Computed values

Q: What does DFT (LDA) give for ordered Sn0.75Ge0.25 in P-4m2?
A: The DOS near EF (about ±0.4 eV) is 0.070 states/eV per atom and the alloy formation energy referenced to the Fd-3m phases of germanium and tin is 42.33 meV per atom.

Task: estimate the DFT (LDA) result for the neutral hydrogen interstitial in TaMoSe2Te2 in P3m1 (24 atoms/cell).
Answer: DOS near EF (about ±0.4 eV) 0.303 states/eV per atom

Q: What does LAK give for MnP-type PtGe in Pnma?
A: The DOS near EF (about ±0.4 eV) is 0.235 states/eV per atom.

Task: estimate the DFT-r2SCAN result for CuZnO2 in R3m.
Answer: DOS near EF (about ±0.4 eV) 0.624 states/eV per atom

Task: estimate the WC result for ZrNbSi2 in Pmc21.
Answer: DOS near EF (about ±0.4 eV) 0.482 states/eV per atom

In the lab, AuMnSn (F-43m) shows an ordered moment of 3.8 μB (for Mn).
Q: What does DFT-r2SCAN give for AuMnSn in F-43m?
A: The DOS near EF (about ±0.4 eV) is 0.280 states/eV per atom, the spin polarization P close to the Fermi level is 22.29 % and the highest spin magnetic moment among all atomic sites is 4.141 μ_B.

Task: estimate the rSCAN result for an ultrathin sheet of MoTe2.
Answer: DOS near EF (about ±0.4 eV) 0.243 states/eV per atom

Q: What does DFT-r2SCAN give for Ti4Ni4GeSi3 in Pm (remark: doubtful: the average over energy may be far from the value at the Fermi level itself, and can even change the other way)?
A: The DOS near EF (about ±0.4 eV) is 0.478 states/eV per atom.

Task: estimate the DFT (LDA) result for a silicon substitutional on aluminum in CoAl in P213 (12.5% Si doping).
Answer: DOS near EF (about ±0.4 eV) 0.882 states/eV per atom

Q: What does DFT-PBE give for FeCoSi4 in R-3m?
A: The DOS near EF (about ±0.4 eV) is 0.574 states/eV per atom.

Task: estimate the r2SCAN+rVV10 result for an arsenic substitutional on selenium (site 2 of 4) in NbW3Se8 in P-6m2 (1 in every 24 substituted).
Answer: DOS near EF (about ±0.4 eV) 0.328 states/eV per atom

Q: What does DFT-PBE give for Ru2Si in Pnma?
A: The DOS near EF (about ±0.4 eV) is 0.773 states/eV per atom.

Task: estimate the DFT-PBEsol result for C49 HfSi2 in Cmcm.
Answer: DOS near EF (about ±0.4 eV) 0.249 states/eV per atom

Q: What does DFT-r2SCAN give for a cadmium substitutional on aluminum (next to 8 Al, 3 Mo and 1 Ti) in TiMoAl6 in C2/m (1 in every 18 substituted)?
A: The DOS near EF (about ±0.4 eV) is 0.279 states/eV per atom.

Task: estimate the DFT (LDA) result for a cadmium substitutional on gallium (next to 1 As and 3 Sb) in CuPt-type GaAs0.5Sb0.5 (1 in every 14 substituted).
Answer: DOS near EF (about ±0.4 eV) 0.141 states/eV per atom

Q: What does BLYP give for Pt2CuAl in P4/mmm?
A: The DOS near EF (about ±0.4 eV) is 0.208 states/eV per atom.

Task: estimate the DFT (LDA) result for PdZn3 in P-6m2.
Answer: DOS near EF (about ±0.4 eV) 0.359 states/eV per atom

Q: What does DFT-PBEsol give for a phosphorus substitutional on carbon (next to 2 Nb and 4 Ta) in ordered Ta0.5Nb0.5C in Pmm2 (1 in every 16 substituted)?
A: The DOS near EF (about ±0.4 eV) is 0.692 states/eV per atom.

Q: What does DFT-r2SCAN give for a gold substitutional on iridium in Nb3Ir in Pm-3n (1 in every 8 substituted)?
A: The DOS near EF (about ±0.4 eV) is 0.722 states/eV per atom.

Q: What does optB88-vdW give for HfPt2S5Te in Cm (remark: doubtful)?
A: The DOS near EF (about ±0.4 eV) is 0.186 states/eV per atom.

Task: estimate the DFT-PBEsol result for a neutral Al vacancy (site 2 of 5) in WMoAl10 in P312 (36-atom cell).
Answer: DOS near EF (about ±0.4 eV) 0.284 states/eV per atom

Q: What does DFT-PBE give for a magnesium substitutional on indium in fluorite-type PtIn2 (6.25% Mg doping)?
A: The DOS near EF (about ±0.4 eV) is 0.403 states/eV per atom.

Q: What does DFT-PBE give for a fluorine substitutional on oxygen (site 1 of 3) in KLaTa2O6 in Cmmm (1 in every 18 substituted)?
A: The DOS near EF (about ±0.4 eV) is 0.284 states/eV per atom.

Task: estimate the DFT-PBEsol result for P substituting for Se in PdSe2 in Pa-3 (1 in 16).
Answer: DOS near EF (about ±0.4 eV) 0.556 states/eV per atom

Task: estimate the AM05 result for TiHf2NbO8 in C2/m (remark: doubtful).
Answer: DOS near EF (about ±0.4 eV) 0.348 states/eV per atom and spin polarization P close to the Fermi level 13.83 %

Task: estimate the DFT-PBEsol result for a gallium substitutional on germanium (next to 2 Ge and 2 Sn) in ordered Ge0.75Sn0.25 in C2/m (1 in every 24 substituted).
Answer: DOS near EF (about ±0.4 eV) 0.138 states/eV per atom

Q: What does DFT-PBEsol give for a neutral Al vacancy (site 2 of 4) in TiTaAl4 in Amm2 (36-atom cell)?
A: The DOS near EF (about ±0.4 eV) is 0.445 states/eV per atom.

Q: What does DFT-PBE give for cubic Laves phase ScIr2?
A: The DOS near EF (about ±0.4 eV) is 0.783 states/eV per atom.

Task: estimate the DFT-PBEsol result for RuCoNi3Al5 in Amm2.
Answer: DOS near EF (about ±0.4 eV) 0.472 states/eV per atom, spin polarization P close to the Fermi level -0.90 % and highest spin magnetic moment among all atomic sites 0.495 μ_B

Task: estimate the DFT-PBE result for an ultrathin sheet of TaS2.
Answer: DOS near EF (about ±0.4 eV) 0.422 states/eV per atom

Task: estimate the DFT-r2SCAN result for NbMo3C2N2 in P3m1.
Answer: DOS near EF (about ±0.4 eV) 0.278 states/eV per atom

Task: estimate the DFT-PBE result for an arsenic substitutional on silicon in TaSi2 in P3212 (1 in every 18 substituted).
Answer: DOS near EF (about ±0.4 eV) 0.299 states/eV per atom